DFT results

Compound, Space group, Case, observed, Functional, Remark, Result
NaCaCu₂P₂, "P-3m1, No. 164", -, -, r2SCAN, -, electron-phonon-coupling-weighted log-average phonon energy 21.1 meV; twice the first moment of the Eliashberg function α²F(ω) in r2SCAN 165 meV²
LiNiAl5, P4/mmm, -, -, isotropic Eliashberg theory in PBEsol, -, isotropic Eliashberg Tc 0.0 K
Li₂₈Te₁₇, "I-43m, No. 217", -, -, HSE06, -, formation energy from the elements -1.03 eV per atom
CsRhS₂, "R-3m, No. 166", -, -, r2SCAN, -, calculated density 5.55 g/cc; formation energy with respect to competing phases 17 meV per atom; E_coh 3.88 eV per atom
ZnSiSbAs, "I2₁2₁2₁, No. 24", -, -, r²SCAN+rVV10, -, formation energy from the elements 0.40 eV per atom
Na₈Ni₃Ga₄, "P4/nmm, No. 129", -, -, r²SCAN+rVV10, -, atomic volume 25.8 Å3/atom
NbMoB4, P6/mmm, -, -, r2SCAN, -, "spectral width of the hyperbolic region 0.00 eV; chroma 3; lightness L* 88; a* (+ red, − green) 0.00; b* 3; total solar absorptance of a smooth, flat surface 24 %"
AgBiP2Se6, R3, -, "AgBiP2Se6 (R-3): band gap 1.6 eV (an indirect gap, at 20 K, by optical transmission, on a thin flake)", HSE06, -, calculated VBM–CBM gap 2.36 eV
Pd₆BTe₂, "P-62m, No. 189", -, -, PBE, -, calculated VBM–CBM gap 0.00 eV
LuTeI, P3m1, -, -, "r²SCAN, of the electrons alone, at long wavelengths", -, birefringence Δn 0.364; real part of the refractive index 2.421
Ba₂Zn, "I4/mmm, No. 139", -, -, "r²SCAN+rVV10, for the best-conducting or the mean polarisation", -, lowest plasmon energy (best-conducting or mean polarization) 7.58 eV
RhSbAs, "P2₁/c, No. 14", -, -, r2SCAN, -, magnetization M 0.00 Bohr magnetons per atom
TlInTe, "P-3m1, No. 164", "wavelength: 633, thickness: 10", -, "PBEsol, from the optical spectrum", -, intraband plasma energy ħω_p 3.69 eV
Mg₂OsH₆, "Fm-3m, No. 225", -, -, r2SCAN, -, formation energy from the elements -0.40 eV per atom
Rh₂CuSb, "I4/mmm, No. 139", -, -, r²SCAN+rVV10, -, magnetization M 0.00 Bohr magnetons per atom
potassium hexafluoroarsenate (KAsF₆), "P3m1, No. 156", -, "KAsF6 (R-3): highest zone-centre phonon 703 cm⁻¹ (powder, infrared absorption)", r²SCAN+rVV10, without LO-TO splitting, highest phonon wavenumber at q = 0 (without LO–TO splitting) 691 cm^-1
PbCdF₆, "R-3, No. 148", -, -, r2SCAN, -, magnetization M 0.00 Bohr magnetons per atom
Pb₂HgI₆, "P-1, No. 2", -, -, r²SCAN+rVV10, -, magnetization M 0.00 Bohr magnetons per atom
Bi₄MgNb₂O₁₂, "I4/mmm, No. 139", -, -, r2SCAN, -, magnetization M 0.00 Bohr magnetons per atom
KAlAsH, "P3m1, No. 156", -, -, HSE06, -, calculated VBM–CBM gap 2.98 eV
CdNiF6, R-3, -, -, r²SCAN+U, -, calculated density 5.43 g/cc; formation energy with respect to competing phases 60 meV per atom
zinc chloride (ZnCl₂), "R-3m, No. 166", -, ZnCl2 (tetragonal): formation enthalpy -415.1 kJ/mol (298 K), r²SCAN+rVV10, -, formation energy from the elements -1.41 eV per atom
CuSbTe, "Cmcm, No. 63", -, -, r2SCAN, -, "spectral width of the hyperbolic region 1.39 eV; chroma 3; lightness L* 79; a* (+ red, − green) -3; b* -1; minimum ħω_p over polarizations 1.82 eV"
AgZn₂InS₄, "I-42m, No. 121", -, -, r2SCAN, without LO-TO splitting, highest phonon wavenumber at q = 0 (without LO–TO splitting) 335 cm^-1